1. SnPb₃Se₃Te in Amm2, #38, -3% biaxial strain in the (001) plane: DFT (LDA) volume 27.0 Å³ per atom
2. Ru₃AgNi₂Pt₂ in Amm2, #38: DFT (r2SCAN) volume 13.7 Å³ per atom
3. Co₉WVTi in R3m, #160, -1.2% biaxial strain in the (11-20) plane: DFT (r2SCAN) volume 10.8 Å³ per atom
4. low cristobalite (silica): DFT (r2SCAN) (remark: doubtful) volume 14.4 Å³ per atom [experiment: volume = 14.40 Å³/atom (338 K, diffraction)]
5. CdPbS₂ in P3m1, #156, at 1 GPa: DFT (r2SCAN) volume 29.3 Å³ per atom
6. arsenic (As) in Pm3̄m, #221: rVV10 volume 21.3 Å³ per atom [experiment: As (R-3m): volume = 21.30 Å³/atom (4 K, diffraction)]
7. orthorhombic yttrium chromite: DFT (PBEsol) (remark: not the ground state) volume 10.7 Å³ per atom
8. InPd₃Ag₃Sb in Imm2, #44, +2.4% biaxial strain in the (010) plane: hybrid DFT (HSE06) volume 18.1 Å³ per atom